First-principles data

With PET-MAD-S 1.6 (machine-learned potential), we obtain for CdY (Pm-3m) a polycrystalline longitudinal sound velocity of 4.086 km/s, a vt (polycrystal) of 2.212 km/s and a θD^el of 247.8 K.

With HSE06, we obtain for L12 AgPt3 (Pm-3m) an average band velocity magnitude at EF of 6.728 10⁵ m/s.

Calculations on AuBiRb2 (Cmcm) with WC yield a cell volume per atom of 37.4 Å3/atom.

Calculations on Ag3Cd (P6_3/mmc) (-1.5% (0001) biaxial strain) with r2SCAN yield an out-of-plane strain ε⊥ for the (0001) orientation of 1.801 %.

Calculations on Br6In2NaY (R3) with WC yield a mh* (harmonic average over directions) of 5.070 m0.

Calculations on Au5Hf (Cmmm) with PBEsol yield a θD^el of 177.2 K.

Calculations on BrCl5Cs2V (I4mm) with vdW-DF2 yield a net magnetization of 0.11 μB/atom.

With LDA, we obtain for copper zinc silicon selenide (Pmn2_1) (at a pressure of 1 GPa) a calculated VBM–CBM gap of 0.59 eV. In experiments on Cu2ZnSiSe4 (wurtz-stannite, Pmn21) at ambient pressure, the band gap is 2.2 eV (300 K, indirect).

Calculations on yttrium sesquiselenide (P-3m1) ([1-100]–[0001] shear strain: +1.5%) with HSE06 yield a calculated VBM–CBM gap of 1.81 eV.

With PBEsol, we obtain for Co4Nb2Si3 (P-3m1) a density of states within about 0.2 eV of the Fermi energy of 0.841 states/eV per atom.

Calculations on SmIr3B (Pm-3m) (+0.75% biaxial strain in the (001) plane) with PET-OMat-S (machine-learned potential) yield a cell volume per atom of 15.6 Å3/atom.

Calculations on C2GaSbSc4 (P-6m2) with LDA yield a density of states within about 0.2 eV of the Fermi energy of 0.379 states/eV per atom.

Calculations on ZnRhSi2 (P4/nmm) with PBEsol yield a density of states within about 0.2 eV of the Fermi energy of 0.301 states/eV per atom.

Calculations on Pd2Si4Zr3 (C2/m) with PET-OMat-S (machine-learned potential) yield a cell volume per atom of 16.9 Å3/atom.

With r2SCAN, we obtain for Bi4Mg5Sr (P-3m1) an electron effective mass of 0.27 m0.

With r2SCAN, we obtain for PbTe2 (Pa-3) a polycrystalline shear modulus in the Voigt-Reuss-Hill approximation of 7.38 GPa, a Hill-averaged Young's modulus of 20.60 GPa, an elastic modulus C11 of 48.31 GPa, an elastic modulus C12 of 24.80 GPa and an elastic modulus C44 of 5.36 GPa.

With SevenNet-l3i5 (machine-learned potential), we obtain for Hg5Mg2S7 (R-3m) a cell volume per atom of 20.7 Å3/atom.

With r2SCAN, we obtain for Pd3Si4Y2Zn (P-4m2) (+1% (001) biaxial strain) an out-of-plane strain ε⊥ for the (001) orientation of -1.256 %.

Calculations on MoNi4 (R-3m) (lattice fixed to that of MoPd4) with EAM (force field) yield a compression modulus of 67 GPa.

Calculations on Bi2O9Si3 (P6_3/m) (at a pressure of 8 GPa) with r2SCAN yield an a-axis length of 6.664 Å, a lattice parameter c of 9.119 Å, a ρ of 6.120 g/cm3, an average nearest-neighbor distance ⟨dNN⟩ of 1.680 Å, a shortest O–neighbor distance in the first coordination shell of 1.596 Å and a longest O–X distance (X = first-shell neighbor) of 1.645 Å.

Calculations on Ag2O6PV (C2/m) (+1% (100) biaxial strain) with r2SCAN yield a cell volume per atom of 12.3 Å3/atom. Measurements on unstrained Ag2O6PV (C2/m) find a volume of 12.33 Å³/atom (diffraction).

Calculations on Hg4Mg2PbTe7 (R3m) (lattice fixed to that of Mg2CdHg4Te7) with AM05 yield a calculated minimum direct energy gap of 0.374 eV.

With r2SCAN, we obtain for MoIr3 (P63/mmc) (-0.5% biaxial strain in the (0001) plane) (remark: doubtful: the average over energy may be far from the value at the Fermi level itself, and can even change the other way) a density of states within about 0.2 eV of the Fermi energy of 0.570 states/eV per atom.

Calculations on GaIn3P4 (Amm2) (+2.25% (001) biaxial strain) with r2SCAN yield a wavenumber of the lowest-lying optical phonon at the Brillouin zone centre (negative if imaginary) of 56.01 cm^-1.